Simulation summary

Mn2ZnAs2 (space group P-3m1) was studied in PBE+D3, where its calculated bandgap energy equals 0.00 eV.

post-perovskite calcium iridate was studied in PBE, where its elastic stiffness constant C33 equals 327 GPa, its elastic stiffness constant C44 equals 56.1 GPa and its elastic stiffness constant C66 equals 66.1 GPa.

CuP2 (copper diphosphide) (space group P21/c) was studied in r2SCAN+D3, where its calculated bandgap energy equals 0.98 eV. When it is measured, the band gap is 1.55 eV (optical absorption edge at room temperature).

Within vdW-DF-cx, Na2Mg(CO3)2 (space group R-3) is found to have a unit-cell parameter a of 4.973 angstrom and a lattice parameter c of 16.337 angstrom. Experimentally, Na2Mg(CO3)2 (R-3) has a = 4.938, c = 16.388 Å (298 K, synchrotron powder XRD).

SnGeS3 (space group P21/c) was studied in PBEsol, where its unit-cell parameter a equals 7.216 angstrom, its b-axis lattice constant equals 10.030 angstrom, its lattice parameter c equals 6.828 angstrom and its crystallographic angle β equals 105.13 °. Experimentally, it has b = 10.22, c = 6.873 Å (on the paper's own axes).

Mn3O4 (trimanganese tetraoxide) (space group I41/amd) was studied in r2SCANh, where its calculated bandgap energy equals 2.25 eV.

Within r2SCAN0, double perovskite cesium sodium iron chloride (space group Fm-3m) is found to have a calculated lowest direct bandgap of 4.38 eV. When it is measured, the optical gap is 2.48 eV (at 90 K, by optical absorption, on a single crystal).

double perovskite Ca2AlNbO6 was studied in PBE, where its average volume per atom equals 11.3 Å³/atom.

Within r2SCAN+D4, L21 Ru2TiGe is found to have a heat of formation of -0.78 eV per atom.

InI (space group Cmcm) was studied in PET-OMat (a learned potential that was trained on PBE), at its own relaxed structure and not DFT's, where its heat of formation equals -0.49 eV per atom. In the lab, InI (Cmcm) shows a formation enthalpy of -27.8 kcal/mol (298 K).

cubic BZO (space group Pm-3m) was studied in r2SCAN, where its highest phonon frequency as q → 0 including the nonanalytic term equals 691 1/cm.

Within r2SCANh, Nd10OSe14 (space group I41/acd) is found to have a heat of formation of -2.38 eV per atom.

Au (gold) was studied in r2SCAN, where its longitudinal wave velocity v_l equals 3.09 km s⁻¹. Measurements on Au (Fm-3m) find a longitudinal speed of sound of 3240 m/s, or 3.24 km/s (293 K, hard drawn).

Within HSE06, corrected for spin-orbit coupling, RhSb3 (space group Im-3) is found to have a heat of formation of -0.56 eV per atom. In the lab, it shows a formation enthalpy of -135.2 kJ/mol (powder, high-temperature direct synthesis calorimetry).

Within vdW-DF3-opt2, Cr2SiO4 (chromium(II) orthosilicate) (space group Fddd) is found to have a heat of formation of -2.09 eV per atom.

Within r2SCAN+D4, alpha-BiB3O6 (space group C2) is found to have an average volume per atom of 11.0 Å³/atom. In experiments on it, the volume is 11.13 Å³/atom (diffraction).

Cu3N (copper(I) nitride) (space group Pm-3m) was studied in rVV10 (remark: without LO-TO splitting), where its highest phonon wavenumber at q = 0 (without LO–TO splitting) equals 611 1/cm. Experimentally, Cu3N (cubic anti-ReO3, Pm-3m) has a highest zone-centre phonon of 629.1 cm⁻¹ (film, FTIR reflectivity and transmissivity).

Within RPBE, orthorhombic bismuth(III) sulfide (remark: it relaxed far from the starting structure; without LO-TO splitting) is found to have a highest phonon wavenumber at q = 0 (without LO–TO splitting) of 295 1/cm.

PbCl2-type thorium(IV) sulfide (space group Pnma) was studied in r2SCAN-L, where its heat of formation equals -2.27 eV per atom. As measured, it has a formation enthalpy of -626.3 kJ/mol (298 K).

Within r2SCAN, Ta2AlC MAX phase (space group P63/mmc) is found to have a heat of formation of -0.59 eV per atom.

Cr2O3 (space group R-3c) was studied in PBE+U, where its spin moment per Cr atom equals 2.43 μB. Measurements on it find an ordered moment of 2.76 μB (for Cr, extrapolated to 0 K).

Within B3LYP, α-manganese sesquioxide (space group Pbca) is found to have a calculated bandgap energy of 2.49 eV. Experimentally, Mn2O3 (ζ, perovskite, P-1) has a band gap of 0.45 eV (direct).

Within r2SCAN+rVV10, Lu2O3 (lutetia) (space group Ia-3) is found to have a shear modulus of a randomly oriented polycrystal of 74.7 GPa, an aggregate Young's modulus of 195 GPa, an effective isotropic Poisson ratio of 0.306, an elastic stiffness constant C11 of 251 GPa, an elastic stiffness constant C12 of 125 GPa and an elastic stiffness constant C13 of 125 GPa. Experiment gives it a shear modulus of 69.31 GPa (Mn2O3 type, polycrystal, 293 K, 96% dense, resonance), a Young's modulus of 178 GPa (ceramic) and a Poisson's ratio of 0.3 (ceramic).

Within optB88-vdW, 211 MAX phase Nb2AlC is found to have a heat of formation of -0.56 eV per atom.